| Compound | Space group | System | Theory | Remark | Result | measured |
|---|---|---|---|---|---|---|
| Ca3F3N | Pm-3m | - | hybrid DFT (HSE06) | - | calculated band gap 3.4 eV | - |
| RuS2Sr | R-3m | - | DFT (r2SCAN) | - | shear modulus 65 GPa; Young's modulus 161 GPa | - |
| Ca2O7Si2Sr | I4/mmm | - | hybrid DFT (HSE06) | - | calculated least direct gap 6.73 eV | - |
| BiCl2I | P-1 | (0 0 1)-oriented surface, against: InP | r2SCAN+rVV10 | - | semilocal ionisation energy 7.10 eV; semilocal electron affinity 4.12 eV | - |
| Ac2BaPd3 | Cmcm | (0 1 0)-oriented surface | r2SCAN+rVV10 | - | work function 2.0 eV | - |
| tricesium bismuthide | Fm-3m | - | r2SCAN+rVV10 | - | net moment 0.0 μB per atom | - |
| Cl5Cs3Mg | I4/mcm | - | r2SCAN+rVV10 | - | hole self-trapping energy 0.81 eV; depth of the self-trapped hole's level 1.82 eV | - |
| strontium nickel tungstate | I4/m | V_O⁰ defect | r2SCAN+U | - | change of the net moment by a vacancy 2 μB | - |
| CaCl4Pb | C2/m | - | r2SCAN+rVV10 | - | depth of the self-trapped hole's level 1.48 eV; hole self-trapping energy 0.54 eV | - |
| LiPaN2 | Fm-3m | (311) surface | r2SCAN+rVV10 | - | surface energy 0.9 J/m² | - |
| BaPbTe2 | R-3m | (10-11)-oriented surface | r2SCAN+rVV10 | - | surface energy 0.5 J/m² | - |
| Na2O6SnTe | P6_322 | - | r2SCAN+rVV10 | - | energy of formation -1.7 eV per atom | - |
| CsIrSn | P4/nmm | - | DFT (PBE) | - | volume 34 Å³ per atom | - |
| CrAsP | C2/m | - | DFT (r2SCAN) | - | net moment 0.0 μB per atom | - |
| tetragonal Cl5CsPb2 | I4/mcm | - | DFT (r2SCAN) | - | electronic permittivity by r2SCAN 3.79 | - |
| L12 Co3Ti | - | - | DFT (r2SCAN) | - | volume 12 Å³ per atom | volume 11.80 Å³/atom (diffraction) |
| GaAs, doped with 10^19.3 cm⁻³ Zn and 10^17.3 cm⁻³ S, grown at 1000 °C with anion share 0.68 | - | - | Our DFT code (r2SCAN) | in holes, at the solubility limit | log10 of the doping limit per cm³ 20.82 | - |
| calcium diamide | C2/m | - | hybrid DFT (HSE06) | - | calculated least direct gap 4.11 eV | - |
| nickel(IV) oxide | P-3m1 | - | DFT (PBE) | - | volume 12 Å³ per atom | - |
| Sr4Ca2Se3Cl6 | P31m | start: r²SCAN | GW (G₀W₀@r2SCAN) | - | calculated band gap 5.7 eV | - |
| La3O4I | P4/mmm | - | DFT (r2SCAN) | - | net moment 0.0 μB per atom | - |
| ⅓ H + ⅓ N + ⅓ SH on the C face of 3C-SiC(111) | - | - | VASP (PBE) | - | grafting energy -0.178 eV per site; ionisation potential 5.46 eV; electron affinity 4.11 eV | - |
| C4Ta3W | Pm-3m | - | DFT (r2SCAN) | - | net moment 0.0 μB per atom | - |
| layer of AlGaAs2 on −0.7%-strained GaAs, starting with the cation plane | - | - | DFT (PBEsol) | - | size of the barrier's strain 0.831 % | - |
| tricobalt boride | Pnma | - | DFT (r2SCAN) | - | largest atomic moment 1.52 μB; magnetisation 1.34 T; size of the spin polarisation at Fermi level 62 % | ordered moment 1.116 μB (for Co, saturation magnetization), saturation moment per atom 0.84 μB (printed per 3d atom) |
| BaAlSiH | P3m1 | - | r2SCAN+rVV10 | - | density 3.83 g/cm³; energy above competing phases -77 meV/atom; cohesive energy 3.84 eV/atom | - |
| Sr impurity in a 10 nm Ga20In16N36 layer | - | - | HSE06 multiphonon and radiative capture coefficients in Shockley-Read-Hall statistics | - | log10 of the SRH lifetime -7.54 s | - |
| S3SnZr | Pnma | - | r2SCAN+rVV10 | - | density 4.24 g/cm³; energy above competing phases -15 meV/atom; cohesive energy 5.04 eV/atom | density 4.302 g/cm³ (orthorhombic, calculated from X-ray cell) |
| Ge: germanium with 2 N and 1 Si added, in charge state +2, structure a60867 | - | - | Our DFT code (PBEsol) | - | energy from the start -0.88 eV | - |
| As-doped MoS2 (10^18.35 cm⁻³) grown at 675 °C with an anion share of 1 | - | - | VASP (PBEsol with hybrid band edges) | - | log10 of the holes per cm³ 17.15; acceptor level 0.196 eV; supersaturation 1.34 eV | - |
| ordered W0.8Mo0.2C | C2 | (1 1 -2)-oriented surface | RPBE | - | adsorption energy of whole N2 in RPBE -1.04 eV | - |
| BiCaCu | P6_3/mmc | - | r2SCAN+rVV10 | - | volume 24 Å³ per atom | - |